DFT results

CdHgZnTe3 in P3m1 by r2SCAN+D3(BJ) (remark: doubtful: it includes the strain energy of another functional's geometry) → ΔEf -0.39 eV per atom
CdZn2Se3 in P3m1 by vdW-DF-cx → volume per atom 25.0 Å3/atom
CdZnSb4 in F222 by DFT-PBE → min. optical phonon freq. at Γ (imag. as negative) 31.46 cm^-1
Ba3HfPb2O9 in Amm2 by DFT-PBE (remark: doubtful: it includes the strain energy of another functional's geometry) → ΔEf -2.25 eV per atom
germanium monosulfide in R3m by optB88-vdW → volume per atom 21.6 Å3/atom; vs observed: GeS (Pnma): volume = 20.54 Å³/atom (diffraction)
K5NCl2 in P4/mmm by DFT-PBE (remark: doubtful) → density of states within about 0.2 eV of the Fermi energy 0.223 states/eV per atom
zinc-blende indium phosphide in F-43m by DFT-PBE → unit-cell edge length a 5.961 Å, mass density 4.572 g/cc, average distance from each atom to its closest neighbor 2.581 Å, min. P–1NN distance 2.581 Å, distance from P to its farthest first-shell neighbor 2.581 Å; vs observed: a = 5.87 Å (cubic, single crystal), density = 4.79 g/cm³ (cubic)
WMoS3Se in P3m1, +1% biaxial strain in the (0001) plane by PBE+D3(BJ) → average electron effective mass 0.57 m0
YLuSi2O7 in C2 by PET-OMat-S (machine-learned potential) → volume per atom 13.0 Å3/atom
CrI3, sheet by PW91 → IP 5.86 eV
Ge3Si3N8 in R3, on the lattice of Zr3Si3N8 by DFT-PBEsol (remark: doubtful) → εs 15.6
Y2ScInN4 in P2/m by PET-MAD-S 1.6 (machine-learned potential) → ΔEf -1.53 eV per atom
C11b Hf2Cu, +2.4% uniaxial strain along [001], other dimensions held by DFT-PBEsol (remark: without LO-TO splitting) → maximum zone-center phonon frequency (no LO-TO splitting) 154 cm^-1
RbBC7 in Amm2 by DFT-PBEsol → volume per atom 13.8 Å3/atom
PbCuS2 in P4/mmm by DFT (LDA) → ΔEf -0.17 eV per atom
Zr4SSe6Te in Pm by PBE+D3(BJ) → calculated electronic band gap 0.00 eV
IrCo2Ni in P-6m2, on the lattice of FeCo2Ni by DFT-PBE → magnetic moment 1.05 Bohr magnetons per atom
HgSnS2 in P-6m2 by r2SCAN+rVV10 (remark: doubtful: it includes the strain energy of another functional's geometry) → ΔEf -0.15 eV per atom
CoMn in R-3m, +3.6% shear strain between [11-20] and [0001] by PET-OMat-S (machine-learned potential) → strain-induced change in total energy 5.300 meV atom⁻¹, shearing stress (τ) 4.505 GPa
B1 calcium sulfide by hybrid DFT (HSE06) → calculated minimum direct band gap 4.273 eV; vs observed: smallest direct gap = 5.34 eV
Hf3Al3C5 in P6_3/mmc, +1% biaxial strain in the (0001) plane by rSCAN → calculated electronic band gap 0.00 eV
Hg11Ga4P4Cl16 in C2/m, -2% uniaxial strain along [001] by DFT (LDA) → strain-induced change in total energy 0.855 meV atom⁻¹, σ (uniaxial, tension positive) -0.452 GPa
AgO4I in I-42m, +0.8% biaxial strain in the (001) plane by PBE+D3(BJ) (remark: doubtful) → unit-cell edge length c 7.137 Å, average distance from each atom to its closest neighbor 1.942 Å, min. O–1NN distance 1.843 Å, distance from O to its farthest first-shell neighbor 1.843 Å
δ1-molybdenum mononitride by DFT-PBEsol → min. optical phonon freq. at Γ (imag. as negative) 506.8 cm^-1